Simulation summary

crystal	space group	case	measured	functional	E$_{form}$ [eV atom⁻¹]
La$_2$N$_2$S$_2$Si	C2/c	-	-	r2SCAN+rVV10	-1.95
B$_8$Co$_2$MgTi	Amm2	-	-	DFT-r2SCAN	-0.37
Co$_2$O$_7$Y$_2$	Fd$\bar{3}$m	-	-	r2SCAN+U	-2.31
Al$_2$HgNb$_2$Si$_2$Zn$_2$	P$\bar{1}$	-	-	DFT-r2SCAN	-0.25
AsBa$_2$FO$_4$	C2/m	-	-	r2SCAN+rVV10	-2.88
O$_6$TbVZr	P$\bar{1}$	-	-	DFT-r2SCAN	-3.40
HfMo$_2$O$_5$	P$\bar{1}$	-	-	DFT-r2SCAN	-2.46
Al$_4$FeNaO$_8$	P2/m	-	-	r2SCAN+U	-2.91
Mg$_2$Nb$_3$W$_5$	P4/nmm	-	-	DFT-r2SCAN	-0.01
CsInTe$_2$	I4/mcm	-	-	r2SCAN+rVV10	-0.92
GeIr$_5$Mo$_4$	P2/m	no spin	-	DFT-r2SCAN	-0.27
O$_2$Rh	P$\bar{3}$m1	-	O2Rh (P42/mnm): formation enthalpy -244.9 kJ/mol (powder, 298.15 K, solid-state EMF cell)	DFT-r2SCAN	-0.74
B1 OZn	-	-	OZn (wurtzite, P63mc): formation enthalpy -350.5 kJ/mol (298.15 K)	r2SCAN+U	-1.61
HgSc5Cr5F30	I-4	-	-	r2SCAN+U	-3.52
MoO$_5$Pt	Cmcm	-	-	r2SCAN+rVV10	-1.32
C$_6$Mn$_{20}$V$_3$	I4/mmm	-	-	DFT-r2SCAN	-0.01